Computed values

Task: estimate the WC result for Li3La (space group Pm-3m, no. 221).
Answer: D(E) averaged from about 0.2 eV below to about 0.2 eV above EF 1.634 states/eV per atom and Fermi velocity averaged over the Fermi surface 1.278 10⁵ m/s

Q: What does r2SCAN give for CsCl-type PdMg (space group Pm-3m) (remark: doubtful)?
A: The Fermi velocity averaged over the Fermi surface is 6.835 10⁵ m/s.

Task: estimate the PBEsol result for Ir2TlSi2 (space group P-3m1, no. 164).
Answer: volume 17 Å3/atom

Task: estimate the PET-OMat-S (machine-learned potential) result for Li2AlInTe4 (space group I-4, no. 82).
Answer: volume 32 Å3/atom

Q: What does PBE give for Ag5CuSn2 (space group Pmm2, no. 25) (+2.4% [100] uniaxial strain)?
A: The distance from tin to the furthest atom in its first coordination sphere is 3.041 Å and the mean lateral strain ε_lat is -0.871 %.

Q: What does PBE give for Ta2O5 (space group Cmmm) (+1.6% biaxial strain in the (001) plane)?
A: The lowest ω_opt(Γ) (< 0 if imaginary) is -47.80 cm^-1.

Q: What does revPBE give for Ta3MoC4 (space group Pm-3m, no. 221)?
A: The D(E) averaged from about 0.2 eV below to about 0.2 eV above EF is 0.414 states/eV per atom.

Task: estimate the CHGNet 0.3.0 (machine-learned potential) result for PbZrO3 (space group P4mm) (-0.75% biaxial strain in the (100) plane).
Answer: volume 15 Å3/atom
Measurements on unstrained PbZrO3 (Pbam) find a volume of 14.25 Å³/atom (300 K, diffraction).